Computed values

With MACE-MPA-0 (machine-learned potential), we obtain for Ca2Co2SiN in Immm a mean atomic volume of 16 Å3/atom.

With MACE-MPA-0 (machine-learned potential), we obtain for Y₅CsS₈ in C2/m a mean atomic volume of 28 Å3/atom.

Calculations on RbCsH₂ in P4/mmm (under biaxial strain of -2.4% in the (110) plane) with PBEsol yield an a of 3.611 Å, a lattice parameter c of 7.099 Å, a mass per unit volume of 3.957 g cm⁻³, a mean NN distance of 3.052 Å, a shortest Cs nearest-neighbour distance of 3.111 Å and a maximum first-shell Cs–neighbour separation r_max of 3.187 Å.

Calculations on PdFe in Pm3̄m with SevenNet-l3i5 (machine-learned potential) (remark: not the ground state) yield a second-order elastic constant C11 of 162.6 GPa, a second-order elastic constant C12 of 232.2 GPa and a second-order elastic constant C44 of 101.3 GPa.

With HSE06, we obtain for NaCd2InS4 in Pmm2 a calculated VBM–CBM gap of 1.7 eV.

Calculations on InNbZrC in P3̄m1 with r²SCAN yield an enthalpy of formation of -0.7 eV/atom.

Calculations on BaGaSiF in P4/nmm with PBEsol yield an enthalpy of formation of -1.6 eV/atom.

With r²SCAN, we obtain for NiGeO₃ in R3̄ (at the lattice parameters of NiTiO₃) a largest atomic spin magnetic moment of 1.686 μ_B.

Calculations on Pb₄S₃Se in Amm2 with rev-vdW-DF2 yield a mean atomic volume of 27 Å3/atom.

With PET-OMat-S (machine-learned potential), we obtain for NiTi in R3̄m (remark: doubtful: it relaxed to a cell whose proportions differ from the given one's by over 8%) a mean atomic volume of 14 Å3/atom. When NiTi (P21/m) is measured, the volume is 13.73 Å³/atom (diffraction).

With HSE12+SOC, we obtain for LaPdPb2 in Cmcm (on the lattice of LaPdSn2) (remark: doubtful: the k-mesh, or the interpolation on it, may be too coarse) a N(E) within ~0.2 eV of E_F of 0.327 states/eV per atom.

Calculations on AlGa3O6 in R3 (+3% biaxial strain in the (0001) plane) with r²SCAN yield a mean atomic volume of 10 Å3/atom.

Calculations on Ni₃FeMn₄ in Pmmm (ε_[010] = -1%, uniaxial) with PBEsol yield a N(E) within ~0.2 eV of E_F of 0.905 states/eV per atom, a spin polarization P close to the Fermi level of 9.25 %, a largest atomic spin magnetic moment of 3.372 μ_B, a strain energy E_s of 0.596 meV per atom and a uniaxial stress (+ tensile, − compressive) of -1.661 GPa.

With PBEsol, we obtain for Co₂C in Pbcn (at the lattice parameters of Co₂N) a bulk modulus B_0 of 303 GPa.

With BLYP, we obtain for Nb₂Ru₂C₃ in C2/m (at the lattice parameters of Cr₂Nb₂C₃) a N(E) within ~0.2 eV of E_F of 0.488 states/eV per atom.

Calculations on Ta4V5 in I4/mmm with r²SCAN yield a calculated VBM–CBM gap of 0.0 eV.